zincblende SiGe (F-43m) by EV93 -> theoretical Eg 0.9 eV [experimental value: Si0.5Ge0.5 (alloy, amorphous): optical gap = 1.45 eV (film, hydrogenated a-Si,Ge:H, about 50 at.% Ge, glow discharge, Tauc plot)]
Al5P2AsSb2 (I-4m2) by evGW0@r2SCAN -> theoretical Eg 1.6 eV
intermetallic Ta4Nb3 (P6/mmm), -3.6% equibiaxial strain in (0001) by HSE06 -> theoretical Eg 0.0 eV
BaCuAlSi2 (I-4m2), +1.6% uniaxial strain along [001] by N12-SX -> theoretical Eg 0.0 eV
Sr2OTe (P4/nmm), in the unit cell of Ba2OTe by evGW@r2SCAN -> theoretical Eg 3.8 eV
In5NP2As2 (R3m), -2.4% equibiaxial strain in (0001) by r2SCAN50 -> theoretical Eg 1.3 eV
CsK2AsO4 (I-42m), under an applied pressure of 5 GPa by HISS+SOC -> theoretical Eg 6.7 eV
intermetallic ZrTaZn4 (F-43m) by HSE12s -> theoretical Eg 0.0 eV
BaRhO6I (P312) by HSE06 -> theoretical Eg 3.3 eV
tin tantalum niobium oxide (SnTaNbO6) (Cm), +1% equibiaxial strain in (001) by HSE06 -> theoretical Eg 3.3 eV
B3AlP3Sb (Cm) by DD-r2SCANH -> theoretical Eg 1.0 eV
lanthanum aluminum gallium oxide (La2AlGaO6) (R-3) by HSE06 -> theoretical Eg 5.9 eV
As2Te5 (Fdd2) by PBE0-1/3 -> theoretical Eg 2.0 eV
Cu2SiTe3 (Imm2) by HSE06 -> theoretical Eg 0.0 eV
copper zirconium phosphide (Cu2ZrP2) (P-3m1), +1.5% [0001] uniaxial strain by HSE06 -> theoretical Eg 0.0 eV
hexagonal La2O3 (P-3m1), +0.8% biaxial strain in the (10-10) plane by HSE06 -> theoretical Eg 5.2 eV [experimental value: unstrained La2O3 (P-3m1): band gap = 5.5 eV]
Heusler TiFe2Sn (Fm-3m) by HSE06 -> theoretical Eg 1.6 eV
titanium copper nitride (Ti3CuN2) (P6_3/mmc) by HSE06 -> theoretical Eg 0.0 eV
magnesium zinc selenide (MgZn5Se6) (Pmm2) by PBEsol+D3(BJ) -> theoretical Eg 1.3 eV
Ga2TeSe (P-6m2), -2.4% [11-20] uniaxial strain by DD-r2SCANH+SOC -> theoretical Eg 1.2 eV [experimental value: GaTe0.5Se0.5 (alloy, monoclinic, C2/m): band gap = 1.8 eV (nanostructure, photoluminescence)]
intermetallic RhNiZn2 (P4/mmm) by r2SCAN+rVV10 -> theoretical Eg 0.0 eV
intermetallic RuNi2Ag (R-3m), in the unit cell of CoNi2Ag by PBEsol -> theoretical Eg 0.0 eV
platinum iridium germanide (PtIrGe2) (Pmc2_1) by vdW-DF2 -> theoretical Eg 0.0 eV
calcium cadmium vanadium oxide (CaCdVO4) (Cm) by r2SCAN+D3(BJ) -> theoretical Eg 0.9 eV